SOGGA run on Co7Ag in P-6m2, No. 187, +2.4% [11-20] uniaxial strain finished: magnetization M = 1.43 μB per atom
GAM run on VPt in Pm-3m, No. 221, in the unit cell of TiPt finished: magnetization M = 1.40 μB per atom
r2SCAN-L run on MnPtCu2 in I4/mmm, spins up-up-down finished: magnetization M = 0.35 μB per atom
DFT-LDA run on TaFe3 in Fm-3m finished: magnetization M = 1.23 μB per atom
HSE run on In2MnZr2S6 in C2/m, No. 12 finished: magnetization M = 0.45 μB per atom
HSE06+D3 run on C4H12Br4FeAs in F-43m, No. 216, under 2 GPa pressure finished: magnetization M = 0.23 μB per atom
BEEF-vdW run on PtNi in R-3m finished: magnetization M = 0.50 μB per atom [experiment: Ni0.5Pt0.5 (alloy, Fm-3m): saturation moment per atom 0.22 μB (average moment per atom)]
HSE run on Nb2CrMn3Ni6 in C2/m, on the lattice of Nb2CrMn3Ru6 finished: magnetization M = 1.76 μB per atom
TM run on V5S8 in C2/m, No. 12 finished: magnetization M = 0.67 μB per atom
r2SCAN-L run on Co3B2 in P4/mbm, at 6 GPa finished: magnetization M = 0.22 μB per atom
OFR2 run on Bi2RuFeO6 in P4/mmm, No. 123, under 20 GPa pressure finished: magnetization M = 0.54 μB per atom
r²SCAN run on GdPd2Si2 in I4/mmm, No. 139, -3% [001] uniaxial strain finished: magnetization M = 1.43 μB per atom
GGA-PBEsol run on Ni3Fe in P63/mmc, No. 194 finished: magnetization M = 1.15 μB per atom [experiment: Ni3Fe (Cu3Au type, Pm-3m): saturation moment per atom 1.2 μB (0 K, ordered state)]
r²SCAN run on SmSF in P4/nmm, No. 129 finished: magnetization M = 1.67 μB per atom
HSEsol run on CoAuCu3In in P3m1, on the lattice of PdAuCu3In finished: magnetization M = 0.32 μB per atom
GGA-PBEsol run on TaNb3Co8Al4 in Pm-3m, No. 221 finished: magnetization M = 0.50 μB per atom
DFT-LDA run on WMn2In in P4/mmm finished: magnetization M = 0.19 μB per atom
r²SCAN run on BaVAs2O8 in C2/m, No. 12 finished: magnetization M = 0.08 μB per atom
r²SCAN run on Ba2RuFeO6 in Fm-3m, +0.75% uniaxial strain along [111] finished: magnetization M = 0.80 μB per atom
HSE run on MoNO5 in C2/c, No. 15, under 4 GPa pressure finished: magnetization M = 0.14 μB per atom
GGA-PBEsol run on Co3PdPt2 in Amm2, spins ferromagnetic finished: magnetization M = 1.14 μB per atom
LDA (VWN) run on Mn2FePtPd2 in P4mm, No. 99, +1.5% [110] uniaxial strain (remark: not the ground state) finished: magnetization M = 2.01 μB per atom
AM05 run on Fe2NiZnC in P4/mmm, on the lattice of Fe2NiZnN finished: magnetization M = 0.56 μB per atom
HLE16 run on Ca2RuAuO6 in R3, No. 146 finished: magnetization M = 0.10 μB per atom